Q: What does r²SCAN give for Pd2Pt3Al2 in Ibam?
A: The cell volume per atom is 14.9 Å³/atom.

Task: estimate the r2SCAN+rVV10 result for ordered ThTe1.5Se0.5 in P21/m.
Answer: cell volume per atom 29.7 Å³/atom

Task: estimate the r2SCAN+U+rVV10 result for Li2Ni6O7 in R-3m.
Answer: cell volume per atom 8.8 Å³/atom

Task: estimate the r²SCAN result for Ba3TiIr2O9 in P63/mmc.
Answer: cell volume per atom 13.4 Å³/atom

Q: What does r²SCAN give for LaY2W2N7 in Cmc21?
A: The cell volume per atom is 13.3 Å³/atom.

Task: estimate the r2SCAN+rVV10 result for La5Se4S4 in I-4.
Answer: cell volume per atom 26.8 Å³/atom

Q: What does r²SCAN give for FeNi2Pt3 in Cmmm?
A: The cell volume per atom is 13.4 Å³/atom.

Task: estimate the LDA result for Ni5GeBi in I4/mmm.
Answer: cell volume per atom 12.4 Å³/atom

Task: estimate the r²SCAN result for HfFeSi in Pnma (no spin).
Answer: cell volume per atom 14.3 Å³/atom

Q: What does r²SCAN give for MgAl2O4 in Imma?
A: The cell volume per atom is 9.3 Å³/atom.
As measured, MgAl2O4 (Fd-3m) has a volume of 9.42 Å³/atom (diffraction).

Task: estimate the r²SCAN result for LiRh3O6 in Pnnm.
Answer: cell volume per atom 9.8 Å³/atom

Q: What does r²SCAN give for Ir19Al17Si25 in Imm2?
A: The cell volume per atom is 15.1 Å³/atom.

Task: estimate the r2SCAN+U result for MgMnO3 ilmenite.
Answer: cell volume per atom 9.7 Å³/atom

Task: estimate the r²SCAN result for LiMg6InS8 in Fm-3m.
Answer: cell volume per atom 17.9 Å³/atom

Q: What does r²SCAN give for Ag4TiSiS6 in P3?
A: The cell volume per atom is 19.2 Å³/atom.

Q: What does r²SCAN give for Be3BN3 in P63/mmc?
A: The cell volume per atom is 7.7 Å³/atom.